| compound | space group | system | experiment | method | remark | result |
|---|---|---|---|---|---|---|
| NbSSe3Ta | P-3m1 | 8 GPa | - | HSE06+D3(BJ) | - | bulk modulus B0 111 GPa |
| Ga5P3Se3 | Pmm2 | - | - | r2SCAN | - | formation energy from the elements -0.60 eV atom⁻¹ |
| NNi6 | P-31m | - | - | TM | - | DOS within ~0.2 eV of EF 1.053 states/eV per atom |
| titanium aluminum carbide 312 (Ti3AlC2) | P63/mmc | - | - | vdW-DF-cx | - | volume per atom 12.6 Å³ per atom |
| C9H5N | P-1 | - | volume 11.57 Å³/atom (173 K, diffraction) | PET-MAD-S 1.6+D3(BJ) (machine-learned potential) | - | volume per atom 11.2 Å³ per atom |
| Cl8KNaTl2 | I-4 | uniaxial [100] strain of -2% | - | MACE-MPA-0 (machine-learned potential) | - | strain energy per atom 0.520 meV/atom; uniaxial stress (+ tensile, − compressive) -0.261 GPa |
| Ca3YNP2 | Immm | - | - | r2SCAN | - | theoretical minimum vertical band gap 1.186 eV |
| Ga4Se3Te | Cm | - | - | TASK | doubtful | electron band mass 0.34 m0 |
| AlCuTi2 | Pmmm | 16 GPa | - | r²SCAN+rVV10 | - | DOS within ~0.2 eV of EF 0.711 states/eV per atom |
| BInSb4Sc2 | P-4m2 | - | - | r2SCAN | - | volume per atom 30.7 Å³ per atom |
| C6F8O4 | P-1 | +3% uniaxial strain along [100], other dimensions held | - | B3PW91 | - | theoretical band gap 4.82 eV |
| Cl4I2K2Te | I4/mmm | - | - | LAK | - | volume per atom 34.2 Å³ per atom |
| As2MnO6 | P-31m | ↑↑↓ spin order | - | AM05+U | - | theoretical band gap 2.21 eV |
| Zr4C2AsO | R-3m | - | - | r2SCAN | - | formation energy from the elements -1.55 eV atom⁻¹ |
| Co8Ir2Ni | C2/m | - | - | PBEsol | - | formation energy from the elements 0.05 eV atom⁻¹ |
| rutile-type silica | - | - | SiO2 (amorphous): electron mass 0.5 m_e (film, tunnelling effective mass, thermally grown thin oxide, Fowler-Nordheim tunnelling) | WC | - | electron band mass 0.44 m0 |
| AgAl3Cu3 | R3m | - | - | r2SCAN | - | density 6.391 g cm⁻³; average nearest-neighbor distance 2.604 angstrom; a 2.782 angstrom; unit-cell parameter c 44.14 angstrom; ⟨dNN⟩ (Ag site, 12-fold coordination) 2.766 angstrom |
| GeSi5 | P-3m1 | uniaxial [0001] strain of -1% | - | PBEsol | - | strain energy per atom 1.113 meV/atom; uniaxial stress (+ tensile, − compressive) -1.727 GPa |
| SmFe2C2 | I4/mmm | - | - | optPBE-vdW | - | net spin moment 1.08 Bohr magnetons per atom |
| CaIr2Sn7 | I4/mmm | - | - | LDA | - | DOS within ~0.2 eV of EF 0.421 states/eV per atom |
| delta-MoN | P63mc | - | shear modulus 190 GPa (ultrasonic sound velocities) | PBEsol | - | DOS within ~0.4 eV of EF 0.406 states/eV per atom; G_VRH 235.4 GPa; VRH-averaged elastic modulus E 581.5 GPa; C11 585.1 GPa; C12 205.3 GPa; C13 241.2 GPa |
| AlGaTe2 | P4/nmm | biaxially strained by -0.5% in the (001) plane | - | PBEsol | - | volume per atom 24.1 Å³ per atom |
| GeTi4S7Se3 | P3m1 | - | - | SOGGA | - | DOS within ~0.4 eV of EF 0.277 states/eV per atom |
| Al4IrRh3 | P4/mmm | 5 GPa | - | HSE12s | - | DOS within ~0.2 eV of EF 0.158 states/eV per atom |